First-principles data

We ran HISS+SOC on BaPPd(11-20) [P63/mmc, No. 194] (film thickness 10.4 Å) and found that its theoretical band gap is 0.00 eV.
When La2Sb [Pnma] is calculated with HSE12, the theoretical band gap is 0.00 eV. Experiment gives La2Sb (I4/mmm) a band gap of 0 eV (a metal, no gap).
We ran HSE06 on AuO2Rh(10-10) [P63/mmc, No. 194] (film thickness 10.6 Å) and found that its theoretical band gap is 0.95 eV.
We ran HSE06 on CoLa6Rh(10-10) [R-3, No. 148] (film thickness 9.7 Å) and found that its theoretical band gap is 0.00 eV.
When a 2D form of SeTe2 [P63mc, No. 186] (number of layers: 1) is calculated with r2SCAN+D3(BJ), the theoretical band gap is 0.92 eV.
We ran LDA on Al2SbBi [I-42d] (remark: doubtful: the result may owe much to the strain of another method's geometry) and found that its theoretical band gap is 0.47 eV.
We ran HSE06 on Ag3AlZn3 [P63/m, No. 176] and found that its theoretical band gap is 0.00 eV.
When Au4In [I4/m] is calculated with TM, the theoretical band gap is 0.00 eV.
When BrCuIO2Sr2 [I4mm, No. 107] is calculated with BEEF-vdW, the theoretical band gap is 0.00 eV.
When a 2D form of ClSbSe [P21/m, No. 11] (2-layer) is calculated with GW (G₀W₀@PBE), the theoretical band gap is 1.95 eV.
We ran r2SCAN+D3(BJ)-ATM on Ti7Sn4 [R-3m] and found that its theoretical band gap is 0.00 eV.
When AuSbSn2(11-20) [R3m, No. 160] (film thickness 6.2 Å) is calculated with BEEF-vdW, the theoretical band gap is 0.00 eV.